Computed values

KNa2YCl6 (R3) was studied in r²SCAN+rVV10, where its volume per atom equals 27.4 Å³/atom.

Within r2SCAN, Na$_{3}$Y$_{3}$TeS$_{8}$ (R-3m) is found to have a volume per atom of 24.1 Å³/atom.

Zr$_{6}$RhIn$_{2}$ (P-62m) was studied in r2SCAN, where its volume per atom equals 22.0 Å³/atom.

Sc$_{5}$Ni$_{2}$Pd (I4/mcm) was studied in r2SCAN, where its volume per atom equals 18.7 Å³/atom.

Within r2SCAN, RhPd7 (Fm-3m) is found to have a volume per atom of 14.9 Å³/atom.

MgAgSb (Pnma) was studied in r2SCAN, where its volume per atom equals 22.4 Å³/atom. Measurements on MgAgSb (I-4c2) find a volume of 22.27 Å³/atom (diffraction).

HfCrCo (Imma) was studied in r2SCAN, where its volume per atom equals 14.4 Å³/atom.

Within r2SCAN, AgAu$_{5}$Sn (C2/c) is found to have a volume per atom of 18.9 Å³/atom.

Within r2SCAN, Ba$_{2}$Zn$_{5}$Si$_{3}$ (P4mm) is found to have a volume per atom of 20.7 Å³/atom.

Ca3Mg2Cu4 (C2/m) was studied in r2SCAN, where its volume per atom equals 21.9 Å³/atom.

Within r²SCAN+rVV10, FrBaAs (Pnma) is found to have a volume per atom of 41.2 Å³/atom.

Mg$_{2}$Ir$_{5}$GaSi$_{2}$ (P4/mbm) was studied in r2SCAN, where its volume per atom equals 14.8 Å³/atom.

Within r²SCAN+rVV10, C4H14F2N2O10P2U2 (P-1) is found to have a volume per atom of 10.1 Å³/atom.

Within r2SCAN, Y3Pd5Cu2 (P4/mbm) is found to have a volume per atom of 18.0 Å³/atom.

Na$_{4}$Sm$_{3}$BiSe$_{8}$ (R-3m) was studied in r²SCAN+rVV10, where its volume per atom equals 26.2 Å³/atom.

Within r²SCAN+rVV10, RbLiZnBr$_{4}$ (P2$_{1}$/m) is found to have a volume per atom of 29.7 Å³/atom.